{"compound": "Ti3AlC2", "space_group": "P63/mmc", "system": "-0.75% biaxial strain in the (0001) plane", "method": "GGA-PBEsol", "N(E) within ~0.4 eV of EF [states/eV per atom]": 0.328, "strain energy per atom [meV/atom]": 1.897, "average in-plane normal stress (+ tensile, − compressive) [GPa]": -3.217}
{"compound": "rhombohedral Al4Ga3As7", "space_group": "R3m", "system": "R3m-ordered, unlike-pair fraction 29%", "method": "GFN1-xTB (tight binding)", "remark": "doubtful: it includes the strain energy of another functional's geometry", "ΔE relative to the R3m ordered structure (14% unlike pairs) [meV/atom]": -6.933}
{"compound": "Ruddlesden-Popper Ba2SnO4", "space_group": "I4/mmm", "system": "+3% biaxial strain in the (110) plane, other dimensions held", "method": "BLYP", "calculated E_gap [eV]": 1.51}
{"compound": "CdInAlSe4", "system": "sheet", "method": "GGA-PBE", "mean NN distance [Å]": 2.532, "thickness between the outermost atoms [Å]": 10.09, "lattice constant a [Å]": 4.082, "avg. 1NN shell distance (Se site) [Å]": 2.627}
{"compound": "SnTiN2", "space_group": "R-3m", "system": "at 15 GPa", "method": "PET-OMAD-S (machine-learned potential)", "V/N [Å³/atom]": 11.1}
{"compound": "hexagonal BaTiO3", "space_group": "P63/mmc", "method": "GGA-PBE", "formation enthalpy [eV per atom]": -2.95, "measured": "BaTiO3 (P4mm): formation enthalpy = -1659.8 kJ/mol (298 K)"}
{"compound": "rhombohedral Mg2LaTaO6", "space_group": "R-3", "system": "(0001)-plane biaxial strain: +2%", "method": "MS2", "calculated lowest direct band-gap energy E_dir [eV]": 4.193}
{"compound": "Y2ScInN4", "space_group": "Cm", "system": "-1% biaxial strain in the (001) plane", "method": "GGA-PBEsol", "static k value": 51.8}
{"compound": "rutile MgF2", "space_group": "P42/mnm", "method": "GLLB-SC", "effective mass of electrons [m_0]": 0.61}
{"compound": "Mo3ReS8", "space_group": "Pmm2", "system": "-0.5% uniaxial strain along [001]", "method": "rev-vdW-DF2", "N(E) within ~0.4 eV of EF [states/eV per atom]": 0.239}
{"compound": "hexagonal LiFeN", "space_group": "P63mc", "system": "uniaxial [0001] strain of -0.75%", "method": "GGA-PBEsol", "softest optical mode frequency at q = 0 (negative if unstable) [1/cm]": 64.12}
{"compound": "tetragonal CSi7", "space_group": "P-4m2", "method": "r2SCAN meta-GGA", "K0 [GPa]": 111}
{"compound": "rhombohedral MnCdC2O6", "space_group": "R-3", "method": "GGA-PBEsol", "calculated E_gap [eV]": 1.75}
{"compound": "rhombohedral FeNi2TeO6", "space_group": "R3", "method": "GGA-PBE", "remark": "doubtful", "N(E) within ~0.2 eV of EF [states/eV per atom]": 0.103, "DOS spin polarization near EF [%]": -67.89}
{"compound": "LiAlO2", "space_group": "P41212", "method": "GGA-PBEsol", "static k value": 6.1}
{"compound": "hexagonal Bi", "space_group": "P63/mmc", "method": "SevenNet-l3i5 (machine-learned potential)", "structural energy difference relative to the Pm-3m form [meV/atom]": 80.97}
{"compound": "hexagonal Au3Sn", "space_group": "P-6m2", "system": "at 2.5 gigapascals", "method": "AM05", "V/N [Å³/atom]": 18.7}
{"compound": "In8Te2Se5S", "space_group": "Pm", "method": "MACE-MPA-0+D3(BJ) (machine-learned potential)", "K0 [GPa]": 28}
{"compound": "trigonal AlBN2", "space_group": "P3m1", "method": "rev-vdW-DF2", "calculated E_gap [eV]": 4.28}
{"compound": "wurtzite CuCl", "method": "GGA-PBEsol", "V/N [Å³/atom]": 18.5, "measured": "volume = 21.25 Å³/atom (diffraction)"}
{"compound": "cubic Co7Ru", "space_group": "Im-3m", "method": "GGA-PBE", "net magnetic moment μ [μB/atom]": 1.70}
{"compound": "KScHf2O6", "space_group": "C2/m", "method": "MACE-MPA-0 (machine-learned potential)", "formation enthalpy [eV per atom]": -3.32}
{"compound": "GeSc2Te4", "system": "freestanding sheet, uniaxial ε = +2.4% along the shortest lattice translation", "method": "GGA-PBEsol", "E_vac − E_CBM [eV]": 4.57}
{"compound": "Ca2TiGeO6", "space_group": "P4/mmm", "method": "GGA-PBEsol", "V/N [Å³/atom]": 10.9}